DFT results

(0 1 0) CrSrBaO4 surface [#11], 11.5 Å film
functional: HSE
net magnetization: 0.29 μ_B/atom

Mn6CoPt [P4/mmm]
functional: GGA-PBEsol
remark: doubtful
length of lattice vector a: 3.578 Å
c: 7.090 Å

Al4Ru7CoTa4 [#215]
functional: r²SCAN
calculated E_gap: 0.00 eV

HfP2O6Cl2 [#164]
functional: SevenNet-0+D3(BJ) (machine-learned potential)
formation energy from the elements: -2.41 eV/atom

Pd7Cu4Ga [P-3m1], (10-10) surface, 11.0 Å film
functional: r²SCAN
work function Φ: 4.73 eV

CuCo3, (11-20) slab, about 7 Å thick ({110} on the underlying cubic axes), with Pd for the outermost Cu
functional: HSE
net magnetization: 1.49 μ_B/atom

CsGeO6I [#149], neutral oxygen-site vacancy (VO), 27-atom cell, from the pure elements
functional: GGA-PBEsol
formation energy E_f: 1.42 eV

GaRh2BaAs [#107]
functional: SevenNet-0 (machine-learned potential)
single-crystal elastic constant C44: 22.97 GPa
Voigt-Reuss-Hill Poisson ratio ν_VRH: 0.344
v_L (polycrystal): 3.206 km s⁻¹
isotropic aggregate V_S: 1.563 km s⁻¹
Debye temperature derived from elastic moduli: 188.0 K

CdScAlMg [#139]
functional: DFT-LDA
remark: doubtful: it includes the strain energy of another functional's geometry
ΔE_mix vs. I4/mmm Mg2ScCd and I4/mmm Al2ScCd: 25.64 meV/atom

(10-10) SnTi2 surface [#194], 12.2 Å film
functional: r²SCAN
surface energy γ: 1.79 J/m^2

Ba4TeI4 [C2/m], (110) surface, 9.2 Å film
functional: HISS+SOC
remark: doubtful: this k-mesh is coarse for a metal
electron affinity (EA): 2.48 eV

NiTa3 [#223], substitutional gold impurity at the nickel site (AuNi), 1 in 8
functional: GGA-PBEsol
energy of substitution: 0.09 eV

NiRh2Cs2S4, (110) slab, about 8 Å thick (on the ordered crystal's own axes)
functional: GGA-PBEsol
electronic DOS in a window of about ±0.2 eV centered on the Fermi energy: 0.840 states/eV per atom
spin polarisation of the electronic states near the Fermi level: 11.26 %
largest local spin magnetic moment μ_spin: 0.489 μB

Ta2CSeTe [#156], nanosheet, 1 layer
functional: GGA-PBEsol
electronic DOS in a window of about ±0.2 eV centered on the Fermi energy: 0.191 states/eV per atom

(10-10) RhHfAs surface [#189], 17.2 Å film
functional: PET-MAD-S 1.6 (machine-learned potential)
surface energy γ: 2.10 J/m^2

delta-Ni2Al3, substitutional copper impurity at the aluminum site (CuAl) (6-fold site), 1 in 18
functional: AM05
remark: doubtful: it includes the strain energy of another functional's geometry
energy of substitution: 1.53 eV

CdSnO3 [Pnma], Bi substituting for Sn, 25% Bi
functional: HSE
calculated largest energy gap near the Fermi level: 1.226 eV
calculated electronic gap between occupied and empty levels: 0.000 eV
experiment: undoped CdSnO3 (Pnma): optical gap 3.0 eV (at an unstated temperature)

PdNiAuIn2 [P3m1], (11-20) surface, 8.7 Å film
functional: r²SCAN
surface energy γ: 1.04 J/m^2

NbNiSi2 [P4/nmm], (100) surface, 5.3 Å film
functional: r²SCAN
net magnetization: 0.00 μ_B/atom

(1 1 0) CuNi4 surface [#87], 3.9 Å film
functional: GGA-PBEsol
surface energy γ: 2.85 J/m^2

Al3Ni2IrY3 [#189]
functional: GGA-PBEsol
formation energy from the elements: -0.68 eV/atom

lanthanum lutetium oxide (LaLuO3) [#156], (11-20) face, 7.5 Å film
functional: r²SCAN
mean nearest-neighbour (NN) spacing: 2.190 Å
film thickness t from the outermost nuclear positions: 6.001 Å
shortest interatomic distance: 2.117 Å

(1 0 0) PdPtFeV surface [#119], 7.5 Å film
functional: r²SCAN
remark: doubtful
work function Φ: 4.29 eV

Al2PSb [#8]
functional: TASK
calculated largest energy gap near the Fermi level: 1.545 eV
calculated electronic gap between occupied and empty levels: 1.545 eV

La10Ge3As3 [P-62m], Pb substituting for Ge, 1 in 6
functional: rev-vdW-DF2
remark: doubtful: it includes the strain energy of another functional's geometry
energy of substitution: 0.64 eV

AuBa [#62], substitutional copper impurity at the gold site (CuAu), 1 in 16
functional: HSE
electronic DOS in a window of about ±0.4 eV centered on the Fermi energy: 0.554 states/eV per atom

MgCdS2 [P-4m2], (100) surface, 10.2 Å film
functional: HLE17
ionization energy: 7.46 eV

SnFe2Zr [#225]
functional: r²SCAN
cell volume per atom: 14.9 A^3/atom

Si2Te3 [P-31m], sheet, 2 layers
functional: rVV10
work function Φ: 4.88 eV

Mg5Zn [P4/mmm], (110) surface, 6.7 Å film
functional: r²SCAN
calculated E_gap: 0.00 eV

MoWNbTa [#35], neutral tantalum on the tungsten site (TaW), 36-atom cell
functional: r²SCAN
remark: doubtful
electronic DOS in a window of about ±0.4 eV centered on the Fermi energy: 0.708 states/eV per atom

BiZrSc [#139], substitutional niobium impurity at the zirconium site (NbZr), 1 in 10
functional: HSE
energy of substitution: 0.35 eV